compound, symmetry, case, experimental value, method, result
SrCu2O2, #141, -2% biaxial strain in the (110) plane, -, PBE+D4, "energy relative to the unstrained cell 5.219 meV/atom; mean in-plane stress, positive in tension -2.830 GPa"
HfMn2Ni20P6, #225, -, -, DFT-PBE, largest spin moment on one atom 4.000 μB
L10 NiZn, -, +1.5% uniaxial strain along [100], unstrained NiZn (P4/mmm): volume 12.19 Å³/atom (diffraction), PET-OMat-S (machine-learned potential), volume 12.1 Å³/atom
WMoS6, P4mm, -, -, PET-OMAD-S (machine-learned potential), lowest optical phonon at the zone centre (negative if imaginary) -92.09 cm⁻¹